First-principles data

strontium palladium oxide SrPdO3 in C2/m, +2% biaxial strain in the (010) plane, other dimensions held | PBEsol | wavenumber of the lowest-lying optical phonon at the Brillouin zone centre (negative if imaginary) 18.04 cm^-1 | average ε∞ 5.879 | mean long-wavelength refractive index 2.425
intermetallic PtCuAl2 in I4/mmm | PBEsol | calculated E_gap 0.0 eV
intermetallic Co4PdPt3 in I4/mmm | MACE-MPA-0 (machine-learned potential) | Hill-averaged shear modulus GH 104.8 GPa | E_VRH 271.7 GPa | maximum zone-centre vibrational frequency of the computational cell 223.2 cm^-1 | νH 0.296 | longitudinal wave velocity of the polycrystalline aggregate 5.030 km s⁻¹ | polycrystalline shear wave velocity 2.710 km s⁻¹
SrCdAsI in R-3m | LDA | wavenumber of the lowest-lying optical phonon at the Brillouin zone centre (negative if imaginary) 29.50 cm^-1
B2PSb in R3m, at 12 GPa | r²SCAN | wavenumber of the lowest-lying optical phonon at the Brillouin zone centre (negative if imaginary) 151.1 cm^-1 | orientation-averaged phonon thermal conductivity at 300 K 234.2 W/m·K | phonon thermal conductivity κph in the plane normal to c at 300 K 256.8 W/m·K | lattice thermal conductivity κL along c at 300 K 189.2 W/m·K | orientation-averaged phonon thermal conductivity at 300 K for isotopically pure material 305.3 W/m·K
intermetallic YCu4Ag in F-43m | r²SCAN+D3(BJ) | density of states within about 0.2 eV of the Fermi energy 0.567 states/eV per atom
intermetallic La2Rh in R-3m | r²SCAN | atomic volume 32 Å^3/atom
potassium silver zirconium selenide KAg3ZrSe4 in P-43m, +1.6% uniaxial strain along [110] | PET-OMat-S (machine-learned potential) (remark: without LO-TO splitting) | highest-frequency Γ mode without LO–TO splitting 273 cm^-1
intermetallic W4Nb3 in R3m | PBEsol | atomic volume 16 Å^3/atom
intermetallic RhCuGa2 in I-4m2 | PET-OMat-S (machine-learned potential) | wavenumber of the lowest-lying optical phonon at the Brillouin zone centre (negative if imaginary) 76.47 cm^-1
LuFBr2 in Immm | r²SCAN+D3(BJ) | atomic volume 27 Å^3/atom
Ga3BN4 in P-43m | PET-OMAD-S (machine-learned potential) | Hill-averaged shear modulus GH 125.8 GPa | E_VRH 317.0 GPa | maximum zone-centre vibrational frequency of the computational cell 726.3 cm^-1 | ΔE_mix vs. F-43m BN and F-43m GaN 192.6 meV atom⁻¹ | νH 0.260 | HV (empirical estimate) 19.00 GPa
ordered CsAcSe1.5S0.5 in Pm | r²SCAN | D_calc 5.389 g/cc | mean NN distance 3.224 angstrom | lattice parameter along the a axis 7.950 angstrom | unit cell dimension b 4.590 angstrom | c-axis length 8.760 angstrom | angle β between the conventional lattice vectors a and c 107.6 deg
Sb2Se3 in P21/m | PET-OMAD-S (machine-learned potential) | Hill-averaged shear modulus GH 11.84 GPa | E_VRH 31.01 GPa | νH 0.309 | longitudinal wave velocity of the polycrystalline aggregate 2.764 km s⁻¹ | polycrystalline shear wave velocity 1.452 km s⁻¹ | θD^el 158.4 K; vs experiment: Sb2Se3 (Pnma): Debye temperature 177.1 K (calorimetric, PPMS relaxation calorimetry)
lanthanum palladium arsenide LaPdAs in F-43m, on the lattice of LaPdSb | HSE06 | mean NN distance 2.949 angstrom | average distance from the As site to its 4 nearest neighbors 2.949 angstrom
ordered Ba1.5Sr0.5PbS4 in C2 | r²SCAN | hole conductivity effective mass (directional harmonic mean) 0.964 m_0
ordered In0.5Ga0.5Te in I4/mcm | MACE-MPA-0 (machine-learned potential) (remark: doubtful: this method may have relaxed the cell to another structure than the given one) | atomic volume 33 Å^3/atom
magnesium cyanamide (MgCN2) in R-3m, -1% biaxial strain in the (0001) plane | WC | energy relative to the unstrained structure 1.389 meV atom⁻¹ | mean in-plane stress (negative in compression) -1.802 GPa
intermetallic Nb6IrNi in Pm-3 | SCAN | calculated E_gap 0.0 eV
InAl2PAs2 in Imm2, at 0.5 GPa | PBEsol | wavenumber of the lowest-lying optical phonon at the Brillouin zone centre (negative if imaginary) 74.13 cm^-1 | orientation-averaged phonon thermal conductivity at 300 K 22.65 W/m·K | orientation-averaged phonon thermal conductivity at 300 K for isotopically pure material 22.70 W/m·K
bismuth gallium selenide Bi3GaSe6 in R3m, on the lattice of Bi3InSe6 | rVV10 | wavenumber of the lowest-lying optical phonon at the Brillouin zone centre (negative if imaginary) -39.56 cm^-1
CrCo2 in P63/mmc | r²SCAN | atomic volume 10 Å^3/atom
Ca2BiBr in R-3m, +1% uniaxial strain along [0001] | r²SCAN (remark: without LO-TO splitting) | highest-frequency Γ mode without LO–TO splitting 201 cm^-1
ordered LuCuSTe0.5Se0.5 in Cm | MACE-MPA-0 (machine-learned potential) | atomic volume 23 Å^3/atom
intermetallic V3Zn6Al2Ga in C2/m, -0.75% biaxial strain in the (001) plane | r²SCAN | density of states within about 0.4 eV of the Fermi energy 0.327 states/eV per atom | energy relative to the unstrained structure 1.404 meV atom⁻¹ | mean in-plane stress (negative in compression) -2.282 GPa
intermetallic AuIn2 in Fm-3m, +0.5% biaxial strain in the (110) plane | PBEsol (remark: without LO-TO splitting) | highest-frequency Γ mode without LO–TO splitting 120 cm^-1
sodium lutetium ruthenium hydride NaLuRuH6 in F-43m | PET-OMAD-S (machine-learned potential) | incompressibility 65 GPa
YFCl2 in P63/mmc | r²SCAN+D3(BJ) | formation enthalpy -3.3 eV/atom
intermetallic In4Sn3Pb in C222 | AM05 | density of states within about 0.4 eV of the Fermi energy 0.489 states/eV per atom | ΔE_mix vs. I41/amd InSn and I41/amd InPb 2.413 meV atom⁻¹
intermetallic LaPt4Al3 in R-3m, +0.75% biaxial strain in the (11-20) plane | PBEsol | atomic volume 18 Å^3/atom
Ag2Ga2STe3 in C2, at 3 GPa | HISS+SOC | atomic volume 27 Å^3/atom
Ge6SiC in P3m1 | r²SCAN | lattice parameter along the a axis 3.813 angstrom | c-axis length 12.54 angstrom | D_calc 5.003 g/cc | mean NN distance 2.264 angstrom | min. Si–1NN distance 2.355 angstrom | longest Si–X distance (X = first-shell neighbor) 2.386 angstrom